cubic perovskite TiBaO3 by PBE+U => calculated band gap 1.97 eV; vs experiment: band gap = 3.41 eV (thermal gap from high-temperature equilibrium conductivity (above 600 C), conductivity minimum vs PO2)
monoclinic SnSiGe (#8) by DFT (PBEsol) => calculated band gap 0.00 eV
rhombohedral ordered Hg0.4Zn0.6S (#160), (11-20) face, 5.9-Å-thick slab by DFT (r2SCAN) => calculated band gap 2.14 eV
rhombohedral GeSb2Se4 (#160) by HSEsol => calculated band gap 0.38 eV
wurtzite CdS (P63mc), (10-10) surface, 14.6 Å film by DFT (r2SCAN) => calculated band gap 1.75 eV; vs experiment: bulk CdS (P63mc): band gap = 2.4 eV (bulk)
SiO2, (100)-oriented film, around 8 angstroms thick, outermost oxygen swapped out for sulfur by HSEsol => calculated band gap 1.60 eV
trigonal AlGaNAs (#156), (11-20) face, 7.0-Å-thick slab by DFT (r2SCAN) => calculated band gap 1.33 eV
rhombohedral NbLiO3 (#161), (11-20) face, 7.8-Å-thick slab by HSE06@PBE => calculated band gap 4.92 eV; vs experiment: bulk NbLiO3 (R3c): optical gap = 3.81 eV (powder, direct allowed Tauc fit, UV-Visible Tauc plot)
t-ZrO2, (100) face, 7.2-Å-thick slab by DFT (PBE) => calculated band gap 3.48 eV; vs experiment: bulk ZrO2 (tetragonal, P42/nmc): band gap = 5.8 eV
Cs4HFI2 (Cmmm) by PW91 => calculated band gap 2.95 eV
orthorhombic tantalum oxide (Ta2O5) (#59) by DFT (r2SCAN) => calculated band gap 2.80 eV; vs experiment: Ta2O5 (phase not stated): band gap = 4.0 eV (approximate)
beta-NaFeO2-type MgSiN2, (010) face, 13.0-Å-thick slab by optB88-vdW => calculated band gap 3.06 eV; vs experiment: bulk MgSiN2 (wurtzite-type superstructure, orthorhombic, Pna21): band gap = 5.6 eV (powder, X-ray absorption and emission spectroscopy)